Calculated properties

At the HSE06 level, triclinic Al$_{3}$H$_{4}$C$_{2}$(PO$_{4}$)$_{3}$ in P$\bar{1}$, No. 2 shows a formation energy of -2.1 eV/atom. At the r²SCAN level, rhombohedral Sr$_{3}$As$_{2}$O$_{6}$ in R$\bar{3}$, No. 148 shows an elastic shear modulus of 37 GPa and a Young modulus of 96 GPa. According to r²SCAN, the monoclinic MgBAsO$_{5}$ (100) surface in P2$_{1}$/c, No. 14 has a surface energy of 1.1 J m-2. According to r2SCAN+rVV10, orthorhombic TiTa$_{2}$Si$_{6}$ in C222, No. 21 has a bulk modulus B$_{0}$ of 184 GPa. At the r2SCAN+rVV10 level, orthorhombic AgInHfS$_{4}$ in Imma, No. 74 shows a calculated E$_{gap}$ of 1.0 eV. According to r2SCAN+rVV10, orthorhombic ZnInBr$_{3}$ in Pnma, No. 62 has a magnetization M of 0.0 μB/atom. According to the study of a defect (r2SCAN, against HSE06's band edges), a vacant O site in orthorhombic LaTaO$_{4}$ in Cmc2$_{1}$, No. 36 has an E$_{f}$(V_O) at E$_{F}$ = E$_{VBM}$ + E$_{g}$/2 in the O-poor limit of -1.50 eV. At the r2SCAN+rVV10 level, the monoclinic NaLiCdSnS$_{4}$ (010) surface in Pc, No. 7 (against: water) shows a semilocal ionization energy of 5.72 eV and a semilocal EA of 3.33 eV. According to HSE06, tetragonal Ag$_{2}$CdSiS$_{4}$ in I$\bar{4}$, No. 82 has a calculated E$_{gap}$ of 2.4 eV. As measured, Ag2CdSiS4 (Pmn21) has a band gap of 2.56 eV (powder, diffuse reflectance). According to band alignment in G0W0 (on r2SCAN's bands), the orthorhombic BaSrSi$_{2}$N$_{4}$ (100) surface in Pbcm, No. 57 has a G0W0 ionization potential of the most stable surface of 2.32 eV and an E$_{vac}$ − E$_{CBM}$ (G_0W_0) of -2.23 eV. According to HSE06+D3, CaSnS2 in P21/m has a calculated smallest direct gap of 0.76 eV, a calculated E$_{g}$ (with SOC) of 0.71 eV, a calculated density of 4.09 g/cm^3 and a ΔE vs. competing phases of 50 meV atom⁻¹. At the HSE06 level, rhombohedral HfP$_{2}$S$_{6}$ in R3, No. 146 shows a calculated smallest direct gap of 2.96 eV.